PBE predicts that a neutral Si vacancy (site 1 of 2) in GeSi5N8 in I-4 (28-atom cell) has a total magnetic moment per cell of 4 μ_B.
HSE06@PBE predicts that the (10-10) surface of wurtzite ZnO in P63mc (5.7 Å film) has a calculated energy gap of 2.99 eV. Measurements on bulk ZnO (wurtzite, P63mc) find a band gap of 3.2 eV.
PBEsol predicts that CuHfGe in I4/mmm has a volume per atom of 15.6 A^3/atom.
PBEsol predicts that the (110) surface of Fe3NiB2 in Fmm2 (3.6 Å film) has a spin polarization around the Fermi energy of -37.77 % and a max. atomic spin moment ms of 2.408 μ_B.
WC predicts that an As-on-Si substitution (AsSi) (site 5 of 9) in GeSi₉ in R3m (1 out of 36) (remark: doubtful: it includes the strain energy of another functional's geometry) has a ΔE_sub of 0.35 eV.
PET-OMat-S (machine-learned potential) predicts that InSc₅Y₂N₈ in Cmmm has a bulk modulus B0 of 176 GPa.
PBEsol gives a neutral Nb vacancy (VNb) in perovskite-type rubidium niobate in Amm2 (30-atom simulation cell) a calculated width of the largest electronic gap close to EF of 1.618 eV and a calculated energy gap between occupied and unoccupied states of 0.927 eV.
PW91 gives SnNiTi₂ (100) in Ama2 (thickness t = 9.1 Å) a total DOS at the Fermi energy of 1.077 states/eV per atom.
MACE-MPA-0 (machine-learned potential) gives a neutral Te vacancy (VTe) (site 1 of 3) in monoclinic Cr₅Te₈ in C2/m (Te-rich limit, 26-atom supercell) a formation energy E_f of 1.70 eV.
PBE predicts that MgMn3F8 in Immm has a calculated width of the largest electronic gap close to EF of 2.279 eV and a calculated energy gap between occupied and unoccupied states of 2.279 eV.
PBEsol gives the (111) surface of Pd in Fm-3m (11.2 Å film) a ⟨dNN⟩ of 2.739 angstrom, a film thickness (nucleus to nucleus) of 8.947 angstrom and a minimum interatomic distance of 2.735 angstrom.
rSCAN predicts that PdIrSi₂ in Pmm2 has a near-Fermi-level density of states (DOS, window half-width ≈ 0.4 eV) of 0.282 states/eV per atom.
r²SCAN predicts that B20 cobalt monosilicide in P2₁3 has an a-axis lattice constant of 4.383 angstrom, a density of 6.864 g cm⁻³, a ⟨dNN⟩ of 2.294 angstrom and a minimum interatomic distance of 2.294 angstrom. When CoSi (P213) is measured, a = 4.438 Å (B20 (FeSi type)) and the density is 6.65 g/cm³ (cubic).
PBEsol gives cubic zirconium nitride (001) (thickness t = 4.6 Å) a surface energy γ of 1.65 J/m2.
PET-OMat-S (machine-learned potential) predicts that IrMn₃ (0001) in P6₃/mmc (thickness t = 4.0 Å) has a surface energy γ of 2.37 J/m2.
MACE-MPA-0+D3(BJ) (machine-learned potential) predicts that BiSb₃Se₂Te₄ in Pm has a formation enthalpy of -0.24 eV per atom.
r²SCAN gives TlInS₂ (thallium indium disulfide) in I222 a formation enthalpy of -0.47 eV per atom.
r2SCAN+D3(BJ) gives a neutral V vacancy in MoVS4 in P-6m2 (24-atom cell) a near-Fermi-level density of states (DOS, window half-width ≈ 0.4 eV) of 0.264 states/eV per atom.
PBEsol predicts that a neutral H vacancy (site 2 of 2) in LaYH6O6 in P-6 (28-atom cell) has a total magnetic moment per cell of 1 μ_B and a max. atomic spin moment ms of 0.632 μ_B.
TPSS predicts that Zn₂MgO₃ in P3m1 has a calculated width of the largest electronic gap close to EF of 1.261 eV and a calculated energy gap between occupied and unoccupied states of 1.261 eV. Measurements on Zn2MgO3 (alloy, P63mc) find a band gap of 3.99 eV (film, optical transmission).
PBE0 gives SnGe₃Si₈ in P3m1 a calculated width of the largest electronic gap close to EF of 1.411 eV and a calculated energy gap between occupied and unoccupied states of 1.411 eV.
PBE predicts that SnSi₂Ge₃ (010) in Imm2 (18.2 Å slab, dangling bonds saturated with H) has a calculated minimum vertical band gap of 0.497 eV.
PBEsol predicts that AgSbTe₂ (silver antimony telluride) in R3̄m has a near-Fermi-level density of states (DOS, window half-width ≈ 0.4 eV) of 0.265 states/eV per atom.
r²SCAN predicts that Ni₂Y₂Ge (100) in Immm (thickness t = 8.2 Å) has a surface energy γ of 1.42 J/m2.
PBEsol predicts that AgSe3 in Im-3m (remark: doubtful) has a near-Fermi-level density of states (DOS, window half-width ≈ 0.4 eV) of 0.485 states/eV per atom.
PBE gives Sn₄As₃ (101̄1) in R3̄m (thickness t = 3.5 Å) a work function Φ of 4.22 eV.
PBE gives SnAu₂La (110) in Fm3̄m (thickness t = 7.7 Å) a work function Φ of 3.78 eV.
PBE predicts that WHfTe₈ (100) in P422 (thickness t = 6.5 Å) (remark: doubtful: it includes the strain energy of another functional's geometry) has a surface energy γ of 0.10 J/m2.
r2SCAN+D3(BJ) gives a neutral S vacancy in WMoS2Te2 in P-6m2 (24-atom cell) (remark: doubtful) a total magnetic moment per cell of 0.244 μ_B and a max. atomic spin moment ms of 0.053 μ_B.
PBE+D3(BJ) predicts that rock-salt tin monophosphide in Fm3̄m has a calculated energy gap of 0.00 eV.
PW91 predicts that zinc-blende SiGe in F4̄3m has a volume per atom of 22.0 A^3/atom.
HSE06@PBE gives an isolated sheet of GaInSeTe in R3m (3-layer) (remark: doubtful) an E_vac − E_VBM of 5.07 eV.